formula & space group & method & remark & result \\
\hline
Sm3YS4 & Pm-3m & the Hubbard-I limit (on PBEsol, with multiplets scaled to measurement) & - & unoccupied 4f state energy measured from the Fermi energy 0.28 eV; rare-earth valence (Hubbard-I) 3 \\
NaSbTe2 & R-3m & r²SCAN+rVV10 & - & formation energy -0.53 eV per atom \\
CuHgSbSe3 & P2_13 & r²SCAN+rVV10 & - & formation energy -0.15 eV per atom \\
alpha-Ti2O3 & - & HSE06 under pressure (with r²SCAN's cells and pressures) & - & derivative of the minimum direct HSE06 bandgap with respect to ln V 1.04 eV \\
CaIr2O5 & P2/m & r²SCAN & the magnetic order is undecided & magnetic moment per atom 0.00 μB per atom \\
Ti2MoN4 & P6_3/mmc & r²SCAN & - & formation energy -1.17 eV per atom \\
Li2Sn3S4 & R-3m & r²SCAN+rVV10 & - & mass per unit volume 4.23 g/cm3; energy above the lowest-energy combination of other phases 160 meV atom⁻¹; atomisation energy per atom 3.57 eV per atom; density of states at the Fermi energy 0.04 per eV per atom \\
Co2Pt3 & P-3m1 & r²SCAN & - & formation energy -0.07 eV per atom \\